DFT results

Compound, Space group, System, Functional, Result, measured
BeTi4O9, C2/c, -, a fit to the RPA's screening (on r2SCAN's bands), screening wave vector 1.43 Å⁻¹, -
trigonal Gd2CF2, P-3m1, -, Boltzmann equation in r2SCAN, "proportion of κL due to wave-like phonon tunnelling at 300 K (Boltzmann equation, r2SCAN) 3.66 %; mean phonon Γ/ω (r2SCAN, 300 K) 2.7 %", -
tetragonal In5Ta5O4CN2F20, P4/nmm, -, "HSE06, of the electrons alone, at long wavelengths", refr. index 1.660; n_max − n_min 0.331, -
monoclinic Ta3FeBi2O12, Pc, -, r2SCAN+U, magnetic moment 0.00 Bohr magnetons per atom, -
trigonal AlGaN2, P3m1, -, B3LYP, formation enthalpy -1.08 eV per atom, -
rhombohedral Mo2NaRbO4, R-3m, -, r2SCAN+U, compression modulus 107 GPa, -
orthorhombic WSb2O6, Pmn21, -, "r2SCAN, an upper bound", E_nonpolar − E_polar 66.7 meV atom⁻¹; polarisation reversal barrier 66.7 meV atom⁻¹, -
SnGe2Te3, P3m1, "temperature: 900, bands: hse06, carriers: electrons, doping: 19", r2SCAN's bands fitted to HSE06's (with spin-orbit coupling), E_CBM − E_VBM of the bands used (HSE06+SOC) 0.45 eV, -
Ge7Te8, Fm-3m, -, r²SCAN, modulus of elasticity in shear 27 GPa; E 68 GPa, -
rhombohedral Ge3Te4, R-3m, -, rev-vdW-DF2, mean atomic volume 27.5 Å³ per atom, -
hexagonal Ga3InN4, P63mc, -, HSE06, calculated Eg (direct) 2.33 eV; calculated band gap in the presence of spin-orbit coupling 2.32 eV, "Ga3InN4 (alloy, P63mc): band gap 2.55 eV (film, 105 nm, 295 K, optical transmission)"
tetragonal ZnRu4Si3, P4/nbm, non-spin-polarized, r²SCAN, calculated density 9.16 g/cm^3; cohesive energy Ec 5.63 eV per atom; total density of states (TDOS) at EF 0.328 per eV per atom, -
HfSnO4, P21/c, -, r²SCAN, mean atomic volume 12.1 Å³ per atom, -
orthorhombic GaTlTeS, Fmmm, -, HSE06, calculated energy gap 0.82 eV, -
hexagonal NbLiO3, P63, -, "HSE06, of the electrons alone, at long wavelengths", n_max − n_min 0.040; refr. index 2.170, "NbLiO3 (R3c): size of the birefringence 0.09 (single crystal, at 589 nm), refractive index 2.2 (average index)"
NbSe2, P63/mmc, "wavelength: 633, thickness: 10", "PBEsol, from the optical spectrum", intraband plasma frequency 3.26 eV, "plasma energy 1.21 eV (along c, conductivity sum rule to 8)"